Simulation summary

crystal & symmetry & system & theory & remark & result & experimental value \\
\hline
Ti3 W5 & R32, No. 155 & - & EAM (force field) & - & bulk modulus 198 GPa & - \\
ε-ZrH$_{2}$ & - & - & DFT (PBE) & - & resistivity–mean free path product in the basal plane 20.78 10⁻¹⁶ Ω m²; ρλ along the c-axis 18.83 10⁻¹⁶ Ω m² & - \\
w-BN & - & at p = 3 GPa & r2SCAN+D3(BJ) & - & average volume per atom 5.8 Å³/atom & BN (F-43m) at ambient pressure: volume = 5.91 Å³/atom (diffraction) \\
C2 Hf1 Si1 & P3m1, No. 156 & - & DFT-LDA & - & harmonic mean of the directional hole effective masses 0.900 m₀ & - \\
rutile ZnF2 & P42/mnm & at 4 GPa & HSE06 hybrid DFT & - & computed VBM–CBM gap 6.10 eV & ZnF2 (P42/mnm) at ambient pressure: band gap = 7.0 eV \\
Nb1 Si1 Ta1 & P3m1, No. 156 & - & r2SCAN meta-GGA & - & average volume per atom 17.6 Å³/atom & - \\
Au1 Cu1 Sn2 & P$\bar{3}$m1, No. 164 & - & DFT (PBEsol) & - & bulk modulus 93 GPa & - \\
Ba1 H1 I1 & P4/nmm, No. 129 & - & PET-OMAD-S (machine-learned potential) & - & G$_{VRH}$ 15.97 GPa; Hill-averaged Young's modulus 39.75 GPa; elastic constant C$_{11}$ 46.84 GPa; elastic constant C$_{12}$ 20.46 GPa; elastic constant C$_{13}$ 17.60 GPa; elastic constant C$_{33}$ 32.72 GPa & - \\
C1 Hf2 N2 Zr1 & P3m1, No. 156 & - & WC & doubtful: it includes the strain energy of another functional's geometry & E$_{form}$ -1.63 eV per atom & - \\
B2 NiAl & Pm$\bar{3}$m, No. 221 & - & DFT (PBEsol) & - & bulk modulus 174 GPa & bulk modulus = 158 GPa \\
α-NiS & P6$_{3}$/mmc, No. 194 & - & DFT (PBEsol) & without LO-TO splitting & highest Γ-point phonon frequency 291 cm-1 & NiS (R3m): highest zone-centre phonon = 370 cm⁻¹ (Raman) \\
B6 Mo1 Ta2 & R$\bar{3}$m, No. 166 & - & DFT (PBEsol) & doubtful: the cell and its end members may not have kept one structure & enthalpy of mixing ΔH$_{mix}$ from the P6/mmm end members TaB$_{2}$ and MoB$_{2}$ 6.677 meV/atom & - \\